Calculated properties

Cd₄SSeTe₂ (space group Cmmm) was studied in DFT-PBEsol, where its volume per atom equals 24.0 A^3/atom.
Within r2SCAN+D3(BJ), C4H7I2NS2 (space group Cc) (at 5 GPa) is found to have a volume per atom of 12.0 A^3/atom. As measured, C4H7I2NS2 (Cc) at ambient pressure has a volume of 15.58 Å³/atom (293 K, diffraction).
Within DFT-HSE06, InAl₃Ga₄As₆Sb₂ (space group Cm) (+2.4% [100] uniaxial strain) is found to have a volume per atom of 25.4 A^3/atom.
Within DFT (LDA), ordered Mg₀.₅Hg₀.₅Te (space group C2/c) is found to have a volume per atom of 28.0 A^3/atom.
Within PET-OMat-S+D3(BJ) (machine-learned potential), Cd₂HgSSe₂ (space group Cm) is found to have a volume per atom of 27.7 A^3/atom.
Mo₂AgLuO₈ (space group P3̄m1) (external pressure of 20 GPa) was studied in DFT-PBEsol, where its volume per atom equals 13.1 A^3/atom.
Within DFT-r2SCAN, InTlF6 (space group R-3) is found to have a volume per atom of 15.0 A^3/atom.
Within PET-MAD-S 1.6 (machine-learned potential), ordered Hf₀.₂₅Ti₀.₇₅Se₂ (space group C2/m) (external pressure of 2 GPa) is found to have a volume per atom of 22.1 A^3/atom.
Within PET-MAD-S 1.6 (machine-learned potential), KCN₅O₂ (space group Cc) (biaxially strained by -0.5% in the (001) plane) is found to have a volume per atom of 14.0 A^3/atom.
Hg3Zn2Se5 (space group Cm) was studied in Stillinger-Weber (force field), where its volume per atom equals 25.8 A^3/atom.
Within DFT-PBEsol, Pb₆AgBa (space group P4/mmm) is found to have a volume per atom of 32.5 A^3/atom.
Within HSE06+D3(BJ), C₁₄H₁₆Cu₂N₈S₄ (space group P1̄) (external pressure of 0.5 GPa) is found to have a volume per atom of 10.4 A^3/atom. Experimentally, C14H16Cu2N8S4 (P-1) at ambient pressure has a volume of 11.05 Å³/atom (100 K, diffraction).
Within DFT-r2SCAN, SnAl₂ZnN₄ (space group Pm) is found to have a volume per atom of 11.9 A^3/atom.
Within DFT-HSE06, Au₃LiNa₂C₆ (space group R32) is found to have a volume per atom of 20.2 A^3/atom.
Within DFT-r2SCAN, LiCsGeF₆ (space group P312) is found to have a volume per atom of 16.6 A^3/atom.
La4InSbSe2 (space group P2/m) was studied in DFT-PBEsol, where its volume per atom equals 30.5 A^3/atom.
Within MACE-MPA-0 (machine-learned potential), Fe₃CrN₄ (space group Pc) is found to have a volume per atom of 9.5 A^3/atom.
Within MACE-MPA-0 (machine-learned potential), Au₃Cr₅ (space group P4/mmm) is found to have a volume per atom of 15.8 A^3/atom.
Zr₃TiS₆Se₂ (space group R3̄m) was studied in DFT-HSE06, where its volume per atom equals 23.4 A^3/atom.
Na₂CsSbSe₄ (space group I4̄2m) (+1.6% [100] uniaxial strain) was studied in MACE-MPA-0 (machine-learned potential), where its volume per atom equals 35.7 A^3/atom.
Within rev-vdW-DF2, Cr₂Te₂ClI (space group Pmm2) is found to have a volume per atom of 26.9 A^3/atom.
ReNb₈ (space group I4/mmm) was studied in MACE-MPA-0 (machine-learned potential), where its volume per atom equals 17.7 A^3/atom.
Within PET-OMat-S+D3(BJ) (machine-learned potential), TiCl₂ (space group Fmm2) (biaxially strained by +0.5% in the (010) plane) is found to have a volume per atom of 19.2 A^3/atom.
Pd₃IrY₂ (space group R3̄m) was studied in DFT-PBEsol, where its volume per atom equals 17.9 A^3/atom.
Within DFT-PBEsol, Pt2Co5Ni3 (space group P3m1) (at 10 GPa) is found to have a volume per atom of 11.2 A^3/atom.
Zn₃CoBa (space group Pm3̄m) was studied in SevenNet-l3i5 (machine-learned potential), where its volume per atom equals 21.8 A^3/atom.
Within DFT-HSE06, ordered In₀.₆₂₅Ga₀.₃₇₅Sb (space group C2/m) is found to have a volume per atom of 26.3 A^3/atom.
PbNb₇ (space group I4/mmm) was studied in AM05, where its volume per atom equals 18.2 A^3/atom.
Within GAM, Al₂In₂PAs₃ (space group P3m1) is found to have a volume per atom of 26.2 A^3/atom.
Within DFT-PBEsol, Cu₃Pd₂Co₂ (space group Imm2) is found to have a volume per atom of 12.1 A^3/atom.
Within DFT-PBEsol, Mg3Y3RhCuZn (space group P-6) is found to have a volume per atom of 20.9 A^3/atom.
Within PET-MAD-S 1.6 (machine-learned potential), Al2B2P3Sb (space group R3m) is found to have a volume per atom of 17.7 A^3/atom.